Computed values

At the HSE06+D3(BJ) level, C17H15NO4 [No. 1] ((001) in-plane biaxial strain of +2%) shows a calculated E_g^dir of 3.381 eV.
At the PBEsol+DMFT level, beta-NbPt3 ((010) in-plane biaxial strain of -3.6%) shows a maximum long-time d-shell magnetic moment in the paramagnetic phase of 0.069 Bohr magnetons, a largest equal-time local magnetic moment of any d shell of 1.705 Bohr magnetons and a QP mass enhancement of 1.045.
According to DFT-r2SCAN, UPt2Al3 [No. 191] (remark: not the ground state; doubtful) has an atomic volume of 17.6 Å3/atom.
According to DFT-r2SCAN, Ag4Hg2SiGeSe4Te4 [No. 5] has a calculated E_g^dir of 0.415 eV.
According to DFT-r2SCAN, Ta2W3C2N3 [No. 156] has an atomic volume of 10.6 Å3/atom.
According to PET-OMat-S+D3(BJ) (machine-learned potential), C4H5N3O2 [No. 1] (at a pressure of 2 GPa) (remark: doubtful: it relaxed to a cell whose proportions differ from the given one's by over 8%) has an atomic volume of 8.5 Å3/atom. Experimentally, C4H5N3O2 (P1) at ambient pressure has a volume of 9.69 Å³/atom (105 K, diffraction).
According to DFT-PBEsol, Sr2PtAl [No. 160] ((0001) in-plane biaxial strain of -1.2%) has an average DOS within approximately ±0.2 eV of the Fermi level of 0.806 states/eV per atom, a Fermi-surface average of v_F of 4.088 10⁵ m/s, a strain energy of 1.935 meV per atom and a half-trace of the in-plane stress tensor (compression negative) of -0.938 GPa.
At the DFT-r2SCAN level, Ti2GaN [P63/mmc] (+0.75% uniaxial strain along [0001]) shows a unit-cell edge length a of 2.991 Å, a unit-cell edge length c of 13.35 Å, a mass density of 5.761 g/cc, a mean NN distance of 2.255 Å, a shortest bond length from N to its first coordination sphere of 2.081 Å and a distance from nitrogen to the furthest atom in its first coordination sphere of 2.081 Å. Measurements on unstrained Ti2GaN (P63/mmc) find a = 3, c = 13.3 Å. Measurements on unstrained Ti2GaN (hexagonal, P63/mmc) find a density of 5.75 g/cm³ (from lattice parameters).
According to r2SCAN+D3(BJ), CsB3S5 [No. 1] (-1.5% axial strain in the [100] direction) has a calculated energy band gap of 2.79 eV.
According to SevenNet-0 (machine-learned potential), In2Ge2S7 [Fd-3m] has a longitudinal wave velocity of the polycrystalline aggregate of 5.028 km/s, a speed of sound (shear waves, polycrystal) of 2.100 km/s and a θ_D from the mean sound velocity of 257.2 K.
At the MS2 level, ordered Al0.5Ga0.5B2 [No. 71] (remark: doubtful: it includes the strain energy of another functional's geometry) shows a formation enthalpy of 0.15 eV per atom.
According to r2SCAN+rVV10, ZrPt2S4Se2 [No. 156] has a lowest photon energy hν with α ≥ 10 μm⁻¹ of 1.495 eV, a power reflection coefficient at 589 nm of 50.19 %, a real part of the complex refractive index at 589 nm of 4.212, an Im(ñ) at 589 nm of 2.581, a real part of the complex refractive index at 193 nm of 2.121 and an Im(ñ) at 193 nm of 1.686.
At the r2SCAN0 level, C4H10N4O2 [No. 2] (at a pressure of 2 GPa) (remark: doubtful: the cell may not be fully relaxed) shows a calculated energy band gap of 7.29 eV.
At the DFT-r2SCAN level, C5FeSe5 [No. 15] shows a m_h* (harmonic average over directions) of 1.186 mₑ.
According to DFT-r2SCAN, SrMg2Hg2 [No. 139] ((100) in-plane biaxial strain of +1.6%) has an atomic volume of 26.4 Å3/atom.
According to DFT-r2SCAN, La2ScFeO6 [No. 187] has a formation enthalpy of -2.89 eV per atom.
According to MACE-MPA-0 (machine-learned potential), ordered Ge0.4Si0.6 [No. 74] has an atomic volume of 21.4 Å3/atom.
At the DFT-r2SCAN level, TaAu2Pd [No. 59] (in the TaPt2Pd lattice) shows a power reflection coefficient at 589 nm of 46.76 %, a real part of the complex refractive index at 589 nm of 3.616, an Im(ñ) at 589 nm of 2.420, a real part of the complex refractive index at 193 nm of 1.585 and an Im(ñ) at 193 nm of 2.246.
According to PET-OMAD-S (machine-learned potential), SnZnSe2 [No. 156] (remark: doubtful: it includes the strain energy of another functional's geometry) has a formation enthalpy of -0.38 eV per atom.
At the DFT-r2SCAN level, Mg4Zn3Se5Te2 [No. 160] shows a mass density of 5.273 g/cc, a mean NN distance of 2.740 Å, a unit-cell edge length a of 3.908 Å, a unit-cell edge length c of 67.38 Å and an average of the 6 shortest interatomic distances from the Zn site of 2.748 Å.
At the PBEsol+SOC level, SrMnNiAs2 [No. 119] shows an average DOS within approximately ±0.2 eV of the Fermi level of 0.610 states/eV per atom, a largest atomic spin magnetic moment of 2.875 Bohr magnetons and a largest absolute orbital contribution to an atom's magnetic moment of 0.012 Bohr magnetons.
According to DFT-r2SCAN, Mo3CAs [No. 63] has an atomic volume of 13.6 Å3/atom.
According to rVV10, CHN5O3 [No. 9] (-0.8% axial strain in the [001] direction) has an atomic volume of 10.9 Å3/atom. When unstrained CHN5O3 (Cc) is measured, the volume is 11.22 Å³/atom (173 K, diffraction).
At the DFT-PBEsol level, Ba3Bi2O7 [No. 139] ((001) in-plane biaxial strain of +3%) shows a calculated energy band gap of 0.00 eV.